Computed values

hexagonal Hf1 Ta1 Ti4 in P6/mmm, #191
functional: r²SCAN
energy of formation: 0.04 eV/atom

rhombohedral Be7 Li1 Os2 Si2 in R3m, #160
functional: r²SCAN
phonon-limited resistivity at 300 K along the best direction in r2SCAN: 48.91 μΩ cm
ratio of the highest to the lowest resistivity by direction in r2SCAN: 1.17
phonon-limited resistivity at 77 K by Ziman's formula in r2SCAN: 4.46 μΩ cm
rise of the phonon-limited resistivity with temperature at 300 K: 0.472 % per K
Drude lifetime of the electrons at 300 K in r2SCAN: 10.5 fs
plasma energy in r2SCAN: 3.01 eV

orthorhombic Mo2 Nb1 Re1 Te8 in Pmm2, #25
functional: HSE
calculated band gap: 1.04 eV

cubic elpasolite Rb2NaLuF6
functional: r²SCAN
net moment: 0.00 μB/atom

BiF4 in I4/mmm
functional: r2SCAN+rVV10, for the best-conducting or the mean polarisation
photon energy at which transitions between bands give an ε2 of 1 for the best-conducting or the mean polarisation: 3.47 eV
energy of the lowest plasmon for the best-conducting or the mean polarisation: 2.03 eV

orthorhombic Ge1 Pt1 S3 in Pmma, #51
functional: HSE06+D3
energy of formation: -0.45 eV/atom

orthorhombic Li1 O4 Rb2 V1 in Cmc2_1, #36
functional: HSE
calculated least direct gap: 5.70 eV

orthorhombic Ag1 C4 N3 in Ima2, #46
functional: HSE
calculated band gap: 4.76 eV

rhombohedral Be3 Cu1 Nb2 in R-3m, #166
functional: r²SCAN
volume: 12.0 Å³/atom

SiF2 in Pnma
functional: r2SCAN+rVV10
energy of formation: -2.64 eV/atom

hexagonal Cu1 In1 Mg1 in P-62m, #189
functional: r2SCAN, with faces that a learned potential relaxed and DFT didn't
formation energy of a 5 nm particle, from slabs that a learned potential relaxed and DFT didn't: 0.034 eV per atom

rhombohedral B1 Be2 F2 O3 Rb1 in R32, #155
functional: DD-r2SCANH with spin-orbit coupling
calculated band gap: 10.94 eV
measured: optical gap = 8.18 eV (UV absorption edge)

YAg2Zn3 in P6/mmm, element: Y
functional: PET-MAD, harmonic, on a structure that the potential relaxed and DFT didn't
lowest optical phonon at Γ (negative if imaginary) by a learned potential: 42 cm⁻¹
highest phonon at Γ without the LO shift by a learned potential: 226 cm⁻¹
lowest phonon among the waves that double the cell (negative if imaginary) by a learned potential: 41 cm⁻¹
most imaginary phonon (negative, or 0 if there is none) by a learned potential: 0 cm⁻¹
top of the phonon spectrum by a learned potential: 242 cm⁻¹
mean phonon frequency by a learned potential: 121 cm⁻¹

monoclinic Cu1 O1 S2 Sb1 Sr1 in P2_1/m, #11
functional: HSE
calculated band gap: 2.29 eV

rhombohedral C1 N2 Pb2 S1 in R-3m, #166
functional: r2SCAN+rVV10
energy of formation: -0.17 eV/atom

IrSbAs in P21/c, temperature: 300
functional: Boltzmann equation in PET-MAD, on a structure that the potential relaxed and DFT didn't
share of the lattice thermal conductivity that is tunnelling between modes at 300 K by the Boltzmann equation in a learned potential: 0.0 %
share of the heat-carrying phonons' scattering that is by four-phonon collisions at 300 K by the Boltzmann equation in a learned potential: 3 %
free path beyond which half of the heat is carried at 300 K by the Boltzmann equation in a learned potential: 88.8 nm

Pd4CdAl3 in Im-3m, wavelength: 633, thickness: 10
functional: GGA-PBEsol
chroma C*: 32
share of sunlight that a flat surface absorbs: 28 %
transmittance of daylight through a film 10 nm thick: 66 %
width of the hyperbolic range of photon energy: 0.00 eV
contrast of the reflectance between polarisations at 633 nm: 0 points

Ti3AlC2 MAX phase
functional: r²SCAN
share of sunlight that a flat surface absorbs: 49 %
plasmonic quality −ε1/ε2 at 633 nm: 0.00
reflectance at 633 nm: 47 %
contrast of the reflectance between polarisations at 633 nm: 14 points
ratio of the second-greatest to the greatest of the three principal plasma energies: 1

monoclinic Br1 I2 Te1 in C2/m, #12
functional: r2SCAN+D4
energy of formation: -0.14 eV/atom

LiSn2 in P4/mmm
functional: r²SCAN
width of the clear window above the lowest plasmon: 0.00 eV
width of the hyperbolic range of photon energy: 0.12 eV
chroma C*: 1
lightness L*: 94
redness a*: 1
yellowness b*: 0.00

Th3Bi4 in I-43d
functional: r²SCAN
calculated least direct gap: 0.48 eV

Ca2Pd in Fm-3m
functional: GGA-PBE
density: 3.49 g/cm³
energy above competing phases: 57 meV/atom
cohesive energy: 3.00 eV/atom
states at Fermi level: 0.39 per eV per atom

hexagonal Mo1 Re2 Tc3 in P-62m, #189
functional: r²SCAN
energy of formation: 0.09 eV/atom

tetragonal Li6 Pb1 Si1 in P4/mmm, #123, compare: mixture
functional: GGA-PBEsol
volume in PBEsol: 16.06 Å³ per atom
formation energy in PBEsol: -0.282 eV per atom